Simulation summary

1. Mn5Si3-type pentatitanium trisilicide: revPBE+D3 volume per atom 14.5 Å³/atom; vs experiment: volume = 15.57 Å³/atom (diffraction)
2. trinickel boride (space group Pnma): GGA-PBE volume per atom 9.5 Å³/atom; vs experiment: volume = 9.48 Å³/atom (293 K, diffraction)
3. Sr2Si5N8 (space group Pmn2_1): optB86b-vdW volume per atom 12.2 Å³/atom
4. La2ZrS5 (space group Pnma): BLYP volume per atom 23.7 Å³/atom; vs experiment: volume = 21.71 Å³/atom (100 K, diffraction)
5. Cr3B4 (space group Immm): GGA-PBE volume per atom 8.0 Å³/atom; vs experiment: volume = 8.20 Å³/atom (diffraction)
6. L12 FePd3 (space group Pm-3m): OFR2 volume per atom 14.1 Å³/atom
7. gamma-CuTi-type TiAg: revTPSS volume per atom 16.7 Å³/atom; vs experiment: TiAg (P4/mmm): volume = 17.17 Å³/atom (diffraction)
8. fluorite thorium oxide: vdW-DF-cx volume per atom 14.4 Å³/atom; vs experiment: volume = 14.63 Å³/atom (diffraction)
9. rhenium(III) chloride (space group R-3m): HSEsol (remark: it relaxed far from the starting structure) volume per atom 28.5 Å³/atom; vs experiment: volume = 26.13 Å³/atom (diffraction)
10. YAG (yttrium aluminum garnet) (space group Ia-3d): PBEsol, at 300 K with vibrations, on the crystal relaxed again in that volume per atom 10.9 Å³/atom; vs experiment: volume = 10.77 Å³/atom (293 K, diffraction)
11. molybdenum(II) iodide (space group Cmce): revPBE+D3 volume per atom 32.8 Å³/atom; vs experiment: volume = 34.64 Å³/atom (diffraction)
12. LuNi (space group Pnma): RPBE volume per atom 19.6 Å³/atom